Computed values

WC predicts that a sheet of SSeW (+2% uniaxial strain along the shortest lattice vector) has a mean electron effective mass of 0.29 electron masses.
PBE gives AlCoIrNi in F4̄3m a lattice constant a of 5.852 Å, a density of 11.16 g/cm³ and a mean distance to the nearest neighbour of 2.534 Å.
LDA gives B₃N₄Sc in P6̄m2 a formation energy of -0.11 eV per atom.
PBE predicts that a sheet of InGaSe2 (remark: doubtful) has an electron affinity of 4.41 eV.
r2SCAN predicts that fcc Co has a density of states within about 0.2 eV of the Fermi level of 0.649 states/eV per atom, a mean Fermi velocity of 5.397 10⁵ m/s, a spin polarisation near the Fermi level of -60.71 %, a shear modulus (Hill average) of 103.9 GPa, a Young's modulus (Hill average) of 267.0 GPa and an elastic constant C11 of 279.6 GPa. Experiment gives it a Young's modulus of 199.7 GPa (β (fcc), 298 K) and a C11 of 225 GPa (298 K). Experiment gives Co (P63/mmc) a shear modulus of 76.532 GPa.
LDA gives KMgSb in P4/nmm ((001) biaxial strain, ε = -2%) (remark: doubtful; without LO-TO splitting) a highest zone-center phonon frequency of 312 cm⁻¹.
r2SCAN gives Cd₃Se₂SnTe₂ in Pmmm a volume of 26.6 Å³ per atom.
rigid-ion Morse (force field) gives MgO₂Zn in P6̄m2 ((101̄0) biaxial strain, ε = -2.25%) an energy relative to the unstrained cell of 5.760 meV/atom and a mean in-plane stress, positive in tension of -3.852 GPa.
PW91 gives LiRh₂Si₂ in P4/mbm a volume of 13.7 Å³ per atom.
r2SCAN predicts that MoN₂Nb in P3̄m1 ((0001) biaxial strain, ε = +2%) has a volume of 10.7 Å³ per atom.
AM05 gives MnP-type NiSi in Pnma ([010], [100] shear strain component = +6.75%) a theoretical band gap of 0.00 eV. In experiments on unstrained NiSi (Pnma), the band gap is 0 eV (a metal, no gap).
PBEsol gives Tl2CdGeTe4 in I-42m (-1% uniaxial strain along [001]) a mean transverse strain of 0.320 %.
PW91 gives ClIIn₂ in Amm2 a theoretical smallest direct gap of 1.277 eV.
PET-OMat-S (machine-learned potential) predicts that Sr2RuBiO6 in Fm-3m (remark: not the ground state) has an elastic constant C11 of 272.0 GPa, an elastic constant C12 of 57.67 GPa and an elastic constant C44 of -72.38 GPa.
PBEsol gives Nb2CoCuSn2 in P3m1 (+1.5% uniaxial strain along [1-100]) a density of states within about 0.2 eV of the Fermi level of 0.817 states/eV per atom, an energy relative to the unstrained cell of 1.558 meV/atom and a uniaxial stress, positive in tension of 1.761 GPa.
revPBE predicts that CN₄Nb₄Ta in P3m1 has a density of states within about 0.2 eV of the Fermi level of 0.308 states/eV per atom.